compound	symmetry	theory	remark	theoretical E_gap [eV]	experimental value
CdSe2O5	C2/c	HSE06	-	4.56	-
Ni2Pd3Au	P4/mmm	r2SCAN	-	0.00	-
CrPoCl	Pmmn	HSE06	-	0.00	-
PuFePH	P4/nmm	HSE06	-	0.00	-
LaGaN	R-3m	r2SCAN	-	0.00	-
AgMnSnS4	Imma	HSE06	-	0.72	-
Mn2CrTaO6	R3	HSE06	-	3.85	-
C4H2Cl2N4O3	P2_1/c	HSE06	-	4.33	-
MgZnO2	R-3m	HSE06	-	3.49	MgZnO2 (alloy, P63mc): band gap 4.5 eV (film)
Cs3ScU2Te6	C2/m	HSE06	-	1.16	-
Bi2MnBr8	C2/m	HSE06	-	3.00	-
silica (SiO2)	P1	HSE06	-	7.54	SiO2 (phase not stated): band gap 8.95 eV
Zr4NiAg	P4/mcc	r2SCAN	-	0.00	-
LiTa2SbO8	Cmmm	r2SCAN	-	2.96	-
Ca2Cu3AgP4	P-4m2	r2SCAN	-	0.00	-
CeGdGa2I2	P3m1	r2SCAN+rVV10	-	0.00	-
Ta2VF12	P-1	HSE06	-	3.05	-
Sr6ZnOs2O12	C2/m	r2SCAN	-	1.44	-
Ti2NbZn2	P-1	r2SCAN	-	0.00	-
Ag5Au2Zn	Pbam	r2SCAN	-	0.00	-
PbYAgS3	C2/m	HSE06	-	1.98	-
RbPbPmCl6	P-31c	r2SCAN+rVV10	4f levels left out	5.03	-
Ca2Ni5B4	C2/m	r2SCAN	-	0.00	-
KSc(CO3)2	R-3	HSE06	-	5.80	-
Cs2ZnTeS	P2_1/m	HSE06	-	2.59	-
Dy2SiAt2	R-3m	HSE06	4f levels left out	0.36	-
PrFeGe2O7	P2_1/c	HSE06	4f levels left out	4.05	-
LiTiVSe4	Cm	HSE06	-	0.45	-
Nb4CrRu3	P4/mmm	r2SCAN	-	0.00	-
C16H10O6	P21/c	HSE06	-	4.57	-
KNbS6	Cc	r2SCAN	-	1.97	-
Rb2CaBe2S4	C2/m	HSE06	-	3.94	-